First-principles data

With DD-r²SCANH, we obtain for InAl5As4P2 in P3m1, trigonal a calculated smallest direct gap of 2.653 eV and a median energy of the optical transitions of 5.410 eV.
Calculations on Ir2Rh3Ag in P3m1, trigonal with PET-OMat-S (machine-learned potential) yield a formation energy of 0.12 eV/atom.
With HSE12s+SOC, we obtain for Zr5Se6Te4 in P-3m1 (-0.5% biaxial strain in the (0001) plane) a density of states within about 0.4 eV of the Fermi level of 0.190 states/eV per atom.
With TASK, we obtain for Li2Ge2S3 in C2/m, monoclinic (remark: doubtful) a mean electron effective mass of 0.32 m_e.
Calculations on Mo3Pt3Co2 in Pmm2, orthorhombic (+1.5% shear strain between [001] and [100]) with DFT (r2SCAN) yield a net magnetic moment of 0.44 μB/atom.
Calculations on TaReTe4 in Pmmn, orthorhombic with sX-LDA yield a calculated band gap of 0.65 eV.
With r²SCAN+D3(BJ), we obtain for MoCl6 in P-31m (at 1 GPa) a volume of 23.3 Å³/atom.
Calculations on RuCo2Ir2ZnGa2 in P4mm, tetragonal with rVV10 yield a density of states within about 0.2 eV of the Fermi level of 0.486 states/eV per atom, a spin polarisation near the Fermi level of 27.81 % and a largest spin moment on one atom of 1.567 μB.
With DFT (PBEsol), we obtain for CTe2 in Pnma, orthorhombic a mean electron effective mass of 0.81 m_e.
With DFT (r2SCAN), we obtain for alpha-Si3N4 a volume of 10.4 Å³/atom. Experiment gives it a volume of 10.49 Å³/atom (diffraction).
With DFT (PBEsol), we obtain for WAu3 in Pmmn, orthorhombic (+1.5% uniaxial strain along [010], other dimensions held) a calculated band gap of 0.00 eV.
Calculations on MnRuGe in P63/mmc with DFT (PBEsol) (remark: doubtful: the cell is unstable against strain in DFT) yield an elastic constant C11 of 247.0 GPa, an elastic constant C12 of 309.0 GPa, an elastic constant C13 of 91.50 GPa, an elastic constant C33 of 388.4 GPa and an elastic constant C44 of 23.15 GPa.
With DFT (r2SCAN), we obtain for Na4AlGa3O8 in P1, triclinic (remark: doubtful) a hole mass (harmonic mean over directions) of 4.122 m_e.
With DFT (PBEsol), we obtain for Cs2CdAsH in P21/m a calculated smallest direct gap of 1.489 eV.
Calculations on La2Ir4GeSi3 in P-4m2 with DFT (r2SCAN) yield a lattice constant a of 4.228 Å, a lattice constant c of 9.995 Å, a density of 11.19 g/cm³, a mean distance to the nearest neighbour of 2.600 Å, a shortest distance from Si to its first shell of neighbours of 2.426 Å and a longest distance from Si to its first shell of neighbours of 2.487 Å.
Calculations on BaAgZn6 in P4/mmm, tetragonal with DFT (r2SCAN) yield a density of states within about 0.2 eV of the Fermi level of 0.471 states/eV per atom.
Calculations on NaCl-type CdSe (-1.5% uniaxial strain along [001]) with WC yield a density of states within about 0.2 eV of the Fermi level of 0.316 states/eV per atom and a mean Fermi velocity of 4.099 10⁵ m/s.
With DFT (r2SCAN), we obtain for ZnTlGaSe2Te2 in C2, monoclinic a volume of 29.8 Å³/atom.
With DFT (PBEsol), we obtain for MgFe2O3 in Immm, orthorhombic a formation energy of -1.54 eV/atom.
Calculations on rock-salt BaO in Fm-3m (+3% shear strain between [001] and [110]) with sX-LDA yield a calculated band gap of 2.83 eV. When unstrained BaO (Fm-3m) is measured, the band gap is 4.2 eV (single crystal).
Calculations on Pb2HgSe2Te in Cm, monoclinic with LDA+U yield a calculated band gap of 0.00 eV.
With PET-MAD-S 1.6+D3(BJ) (machine-learned potential), we obtain for CuAl2PSe2 in I-4m2 a volume of 20.9 Å³/atom.
Calculations on SrRuO3 in P6_3mc, hexagonal (at 5 GPa) with MACE-MPA-0 (machine-learned potential) yield a volume of 13.1 Å³/atom. Experimentally, SrRuO3 (Pnma) at ambient pressure has a volume of 12.08 Å³/atom (diffraction).
Calculations on SiGe7 in P-4m2 with DFT (r2SCAN) yield a shear modulus (Hill average) of 57.73 GPa, a Young's modulus (Hill average) of 138.1 GPa, an elastic constant C11 of 161.5 GPa, an elastic constant C12 of 19.79 GPa and an elastic constant C13 of 46.64 GPa.
Calculations on TeSeO4 in Pmm2, orthorhombic with MACE-MPA-0+D3(BJ) (machine-learned potential) yield an energy relative to the Pmmn order of 1.437 meV/atom.
Calculations on Cs2SnClBr5 in I4mm, tetragonal with DFT (r2SCAN) yield a density of 4.196 g/cm³, a mean distance to the nearest neighbour of 2.864 Å, a lattice constant a of 7.703 Å, a lattice constant c of 10.93 Å and a mean distance from the Sn site to its 6 nearest neighbours of 2.601 Å.
With hybrid DFT (HSE06), we obtain for CoSnO3 in R-3, rhombohedral (-2% uniaxial strain along [0001]) a largest spin moment on one atom of 2.733 μB, an energy relative to the unstrained cell of 2.855 meV/atom and a uniaxial stress, positive in tension of -3.760 GPa.
With DFT (r2SCAN), we obtain for PdAgCuS4 in Imma, orthorhombic a volume of 18.7 Å³/atom.
Calculations on SiCl3 in R-3 (at 1 GPa) with r²SCAN+D3(BJ) yield a calculated smallest direct gap of 5.648 eV.
With r²SCAN+D3(BJ)-ATM, we obtain for LiCa2RuO6 in I4/m, tetragonal (+1.6% uniaxial strain along [110], other dimensions held) a density of states within about 0.2 eV of the Fermi level of 0.321 states/eV per atom, a spin polarisation near the Fermi level of 98.48 % and a largest spin moment on one atom of 0.630 μB.
Calculations on a freestanding sheet of NbSe2Cl2 with DFT (PBEsol) yield a calculated band gap of 1.02 eV.
Calculations on Sc5HfN6 in C2/m, monoclinic with PET-OMAD-S (machine-learned potential) yield a bulk modulus of 200 GPa.